Computed values

- KAsF6 (P312): r²SCAN+rVV10 (remark: without LO-TO splitting) highest-frequency Γ mode without LO–TO splitting 692 1/cm [observed: KAsF6 (R-3): highest zone-centre phonon = 703 cm⁻¹ (powder, infrared absorption)]
- CaLiN (Pnma): r²SCAN+rVV10 (remark: without LO-TO splitting) highest-frequency Γ mode without LO–TO splitting 632 1/cm